## NbZr<sub>2</sub>CN<sub>2</sub> (P3m1, No. 156)
PBE results
c-axis resistivity scaling figure of merit (ρ<sub>0λ</sub>): 11.03 10⁻¹⁶ Ω m²

## HfTaCSi (R3m, No. 160)
SevenNet-0 (machine-learned potential) results
min. optical phonon freq. at Γ (imag. as negative): 116.6 cm^-1

## CSi<sub>7</sub> (Amm2, No. 38)
PBE results
average DOS within approximately ±0.2 eV of the Fermi level: 0.085 states/eV per atom

## Ta3Nb5N8 (Imm2), +2.4% uniaxial strain along [001]
PET-OMAD-S (machine-learned potential) results
strain energy: 7.174 meV atom⁻¹
axial stress under uniaxial loading (tensile positive): 9.122 GPa

## PbSi3C (C2/m), at 2 GPa
LDA results
mean atomic volume: 16.9 Å^3/atom

## LaMn<sub>2</sub>SbBi (P3m1, No. 156)
optB88-vdW results
magnetization M: 0.03 Bohr magnetons per atom

## SiSn (R3m, No. 160)
r2SCAN results
computed minimum direct energy gap: 0.680 eV

## ZrMoSi (P-62m), on the lattice of ZrRuSi
TPSS results
average DOS within approximately ±0.2 eV of the Fermi level: 0.993 states/eV per atom

## barium aluminum tantalate (P4/mmm, No. 123)
PBE results
density: 7.303 g/cm3
average distance from each atom to its closest neighbor: 2.148 Å
unit-cell edge length a: 4.033 Å
lattice constant c: 8.090 Å
average Al-site bond length (6 nearest neighbors): 2.029 Å

## baddeleyite-type hafnia, P = 6 GPa
HSE06@PBE results
computed minimum direct energy gap: 6.206 eV
observed: HfO2 (monoclinic, P21/c) at ambient pressure: smallest direct gap = 5.61 eV (powder, 300 K, diffuse reflectance)

## Nb<sub>3</sub>VO<sub>8</sub> (Cmmm, No. 65), -3% strain along the [010] axis, no transverse cell relaxation
PBEsol results
remark: not the ground state
average DOS within approximately ±0.4 eV of the Fermi level: 0.482 states/eV per atom
spin polarisation of the electronic states near the Fermi level: 24.08 %
strain energy: 16.16 meV atom⁻¹
axial stress under uniaxial loading (tensile positive): -15.93 GPa

## Rb2TaNbO6 (P4/mmm)
GW (G0W0@PBE) results
computed minimum direct energy gap: 2.906 eV